At the rev-vdW-DF2 level, MnCl2 in C2/m shows a formation energy of -1.17 eV/atom. In the lab, MnCl2 (R-3m) shows a formation enthalpy of -481.4 kJ/mol, or -1.663 eV/atom (298 K, quoted from the National Bureau of Standards tables).

According to MACE-MPA-0 (machine-learned potential), Mn2Fe3PdNi4 in P4mm has a formation energy of -0.02 eV/atom.

At the DFT (LDA) level, TaNiH in Amm2 (remark: doubtful: it includes the strain energy of another functional's geometry) shows a formation energy of -0.16 eV/atom.

At the PBE+U level, RbV3O8 in P21/m shows a formation energy of -2.37 eV/atom.